Computed values

Compound, Symmetry, experiment, Method, Theoretical energy band gap [eV]
CuMg₂₆O₂₇, I4/mmm, -, HSE06, 3.28
Sr2AgO2Cl, R-3m, -, HSE06, 4.26
Ga₁₅BN₁₆, P3m1, -, r²SCANh, 3.22
LiNi₂Si, Fm-3m, -, r2SCAN, 0.00
cristobalite-type BPO4, I-4, -, r2SCAN, 8.26
wolframite-type ScTaO4, P2/c, -, GW (G₀W₀@r²SCAN), 6.32
Ba2CuO2Cl, R-3m, -, HSE06, 3.88
BaCa15S16, Im-3m, -, HSE06, 3.38
beta-V₂O₅, P2₁/m, "V2O5 (orthorhombic layered (Pmmn)): optical gap = 2.3 eV (single crystal, 300 K, transmission EELS)", DD-RSH-CAM, 3.80
BaGaSiH, P3m1, -, HSE06, 0.98
Os₂B₃, P6₃/mmc, -, r²SCAN+rVV10, 0.00
TiSi₃₁, I-43m, -, HSE06, 1.17